Q: What does RPBE give for hexagonal-diamond germanium (space group P63/mmc)?
A: The average volume per atom is 25 Å³/atom.
Experimentally, Ge (Fd-3m) has a volume of 22.63 Å³/atom (diffraction).

Task: estimate the PET-MAD-S 1.6 (machine-learned potential) result for Ti2Ba2N3F3 (space group Cm) (biaxially strained by +1.6% in the (010) plane).
Answer: average volume per atom 15 Å³/atom

Task: estimate the DFT-PBEsol result for hexagonal cadmium telluride (biaxially strained by -1% in the (11-20) plane).
Answer: average volume per atom 34 Å³/atom
As measured, unstrained CdTe (F-43m) has a volume of 34.01 Å³/atom (diffraction).

Task: estimate the DFT-PBEsol result for MoTiP (space group Pmn21) (biaxially strained by -1.2% in the (001) plane).
Answer: average volume per atom 14 Å³/atom

Task: estimate the DFT-PBE result for V2Ti2Si3Ge (space group Pmmm).
Answer: average volume per atom 14 Å³/atom

Q: What does DFT-PBE give for Ni2Co4Mo6C (space group Fd-3m)?
A: The average volume per atom is 12 Å³/atom.

Q: What does DFT-PBEsol give for WSi4C5 (space group R3m)?
A: The average volume per atom is 11 Å³/atom.

Q: What does DFT-PBE give for HfCoSi (space group F-43m)?
A: The average volume per atom is 16 Å³/atom.

Q: What does PET-OMat-S (machine-learned potential) give for monoclinic zirconia (space group P21/c)?
A: The average volume per atom is 12 Å³/atom.
Measurements on it find a volume of 11.74 Å³/atom (diffraction).

Q: What does PET-MAD-S 1.6 (machine-learned potential) give for α-tin (space group Fd-3m)?
A: The average volume per atom is 36 Å³/atom.
As measured, Sn (Fd-3m) has a volume of 34.19 Å³/atom (diffraction).

Q: What does RPBE give for LiGaAsCl (space group I212121) (-2% biaxial strain in the (010) plane)?
A: The average volume per atom is 25 Å³/atom.

Q: What does DFT-PBEsol give for Mo2NbTi (space group C2/m)?
A: The average volume per atom is 16 Å³/atom.

Q: What does DFT-PBE give for Zn2SnGeO6 (space group R3) (+2% biaxial strain in the (0001) plane)?
A: The average volume per atom is 11 Å³/atom.

Task: estimate the PET-MAD-S 1.6 (machine-learned potential) result for AlCrTiC (space group P-3m1) (biaxially strained by +2% in the (0001) plane).
Answer: average volume per atom 13 Å³/atom

Task: estimate the PET-OMAD-S+D3(BJ) (machine-learned potential) result for scheelite-type NaO4I (space group I41/a).
Answer: average volume per atom 14 Å³/atom
When NaO4I (I41/a) is measured, the volume is 14.18 Å³/atom (diffraction).

Task: estimate the DFT-PBE result for Mn2SrP4 (space group Fddd).
Answer: average volume per atom 17 Å³/atom

Task: estimate the DFT-PBE result for Mo2Ti2C3Si (space group P63/mmc) (biaxially strained by -0.8% in the (0001) plane).
Answer: average volume per atom 12 Å³/atom

Q: What does PET-OMat-S+D3(BJ) (machine-learned potential) give for W4S5Se3 (space group Pm) (biaxially strained by +2% in the (001) plane)?
A: The average volume per atom is 19 Å³/atom.

Q: What does MACE-MPA-0 (machine-learned potential) give for Zr3Sr2BaO9 (space group P4/mmm)?
A: The average volume per atom is 15 Å³/atom.

Q: What does DFT (r2SCAN) give for AlGa2As3 (space group P63mc)?
A: The average volume per atom is 23 Å³/atom.

Q: What does DFT (LDA) give for Al2TiBi3O9 (space group P4/mmm) (12 GPa)?
A: The average volume per atom is 10 Å³/atom.

Q: What does DFT (r2SCAN) give for Al2SiO5 (space group Pnnm)?
A: The average volume per atom is 11 Å³/atom.
When it is measured, the volume is 10.71 Å³/atom (295 K, diffraction).

Q: What does PET-OMAD-S (machine-learned potential) give for TiHfY2O7 (space group Cm) (biaxially strained by +0.5% in the (100) plane)?
A: The average volume per atom is 15 Å³/atom.

Q: What does AM05 give for Y2Sc3N5 (space group R-3m)?
A: The average volume per atom is 12 Å³/atom.